DFT results

* In$_{2}$Pt [Fm$\bar{3}$m], Bi substitutional on In, 1-in-16 replacement: PET-OMat-S (machine-learned potential) substitution energy 0.59 eV
* kochkarite (PbBi4Te7) [P-3m1], neutral Bi vacancy (site 2 of 2), 36-atom cell: PBE+D3(BJ) mean outward shift of the defect site's first shell of neighbours -0.085 Å, largest shift of a host atom 0.225 Å
* SnAlCuO$_{4}$ [Imma]: PBEsol (remark: doubtful: it includes the strain energy of another functional's geometry) formation energy -1.66 eV/atom
* CuAu-I GaAlAs$_{2}$: PET-OMat-S+D3(BJ) (machine-learned potential) volume 22.9 Å³/atom
* Al$_{5}$Ni (100) surface [Cmmm], 7.8 Å thick film: revPBE (remark: doubtful) density of states within about 0.2 eV of the Fermi level 0.478 states/eV per atom
* AlNaSi$_{2}$O$_{6}$ jadeite: PBEsol+D3(BJ) (remark: doubtful: it includes the strain energy of another functional's geometry) formation energy -2.82 eV/atom; vs lab value: formation enthalpy = -3025.1 kJ/mol, or -3.1353 eV/atom (jadeite, 298 K)
* Ga2Al3P4As [Cm], neutral As-on-Al antisite (site 3 of 3), 30-atom cell, from the pure elements: PET-OMat-S+D3(BJ) (machine-learned potential) formation energy 2.58 eV
* MnYAs$_{2}$ (100) surface [P4/nmm], 5.8 Å thick film: r2SCAN net magnetic moment 0.83 μB/atom
* Co2ZrSi2 [I4/mmm]: optB86b-vdW (remark: doubtful: it includes the strain energy of another functional's geometry) formation energy -0.82 eV/atom
* Ga$_{7}$AlTe$_{4}$Se$_{4}$, two-dimensional (2D) nanosheet: PBE0@PBE (remark: doubtful) ionization energy 5.78 eV
* trirubidium arsenide [P6$_{3}$/mmc]: r2SCAN (remark: doubtful) density of states within about 0.4 eV of the Fermi level 0.081 states/eV per atom
* La2ScFeO6 [P-6m2], (11-20) surface, 7.6 Å film: PBE (remark: not the ground state) calculated band gap 0.26 eV
* SnTiS$_{4}$ [I$\bar{4}$], neutral Ti-on-Sn antisite, 30-atom supercell, referenced to the pure elements: PET-MAD-S 1.6 (machine-learned potential) (remark: doubtful: it relaxed to a cell whose proportions differ from the given one's by over 8%) formation energy -2.53 eV
* Zr$_{2}$SO$_{3}$ [Pmn2$_{1}$]: r2SCAN density 6.017 g/cm³, mean distance to the nearest neighbour 2.244 Å, lattice constant a 3.259 Å, lattice constant b 6.204 Å, lattice constant c 7.166 Å, mean distance from O to its 3 nearest neighbours 2.221 Å
* TiZrN$_{2}$ (110) surface [P4/mmm], 6.7 Å thick film: PBE surface energy 1.21 J/m2
* SnGeSi$_{6}$O$_{16}$ [C2]: PBE hole mass (harmonic mean over directions) 2.888 m_e
* AlMnO$_{3}$ [P$\bar{1}$]: PBE lattice constant a 4.809 Å, lattice constant b 4.945 Å, lattice constant c 5.187 Å
* Se$_{3}$S$_{5}$ [I4/mmm]: PBE density of states within about 0.4 eV of the Fermi level 0.526 states/eV per atom
* Ga$_{2}$InPAs$_{2}$ (100) surface [Imm2], 4.1 Å thick film: r2SCAN ionization energy 5.53 eV
* Al$_{2}$In$_{3}$As$_{4}$P [Imm2]: SevenNet-0 (machine-learned potential) longitudinal speed of sound in a polycrystal 4.291 km/s, transverse speed of sound in a polycrystal 2.252 km/s, elastic Debye temperature 252.2 K
* Bi2Sb2S3TeSe2 [Pm]: SevenNet-0+D3(BJ) (machine-learned potential) formation energy -0.32 eV/atom
* MoN [P63/mmc], neutral Mo vacancy (site 2 of 2), 32-atom cell: revPBE density of states within about 0.4 eV of the Fermi level 0.403 states/eV per atom
* InAl3N4 [Cm], (010) surface, 8.0 Å film: LDA ionization energy 5.74 eV
* BiCu$_{3}$Se$_{2}$O$_{8}$Cl francisite: PBE+D3(BJ) lattice constant a 6.373 Å, lattice constant b 9.712 Å, lattice constant c 7.214 Å; vs lab value: a = 6.354, b = 9.63, c = 7.22 Å (diffraction, on the paper's own axes)
* Ga$_{2}$InP$_{3}$ (100) surface [I$\bar{4}$m2], 7.9 Å thick film: LDA (remark: doubtful: it includes the strain energy of another functional's geometry) surface energy 0.88 J/m2
* titanium(III) nitride, film with its surfaces parallel to the (11$\bar{2}$0) planes, thickness: approx. 7 Å: PBE density of states within about 0.2 eV of the Fermi level 0.601 states/eV per atom, spin polarisation near the Fermi level -7.92 %, largest spin moment on one atom 0.222 μB
* HfO2 [P42/nmc], (100) surface, 5.4 Å film: HSE06@PBE calculated band gap 4.29 eV; vs lab value: bulk HfO2 (monoclinic, P21/c): band gap = 5.7 eV
* YSc2InN4 [I-4m2]: PW91 (remark: doubtful: it includes the strain energy of another functional's geometry) formation energy -1.52 eV/atom
* In3NP2 [P3m1], (11-20) surface, 5.9 Å film: r2SCAN ionization energy 5.20 eV
* ferroelectric orthorhombic zirconium oxide: PBE0@PBE calculated band gap 6.56 eV; vs lab value: ZrO2 (phase not stated): band gap = 5.6 eV (nominal reported gap)
* argutite (germanium oxide), (100) face, 8.8 Å thick film: MACE-MPA-0 (machine-learned potential) surface energy 0.90 J/m2
* GeSi5N8 [Pm], neutral N vacancy (site 5 of 8), 28-atom cell: HSE06 (remark: doubtful) net spin moment of the cell 0.012 μB, largest spin moment on one atom 0.001 μB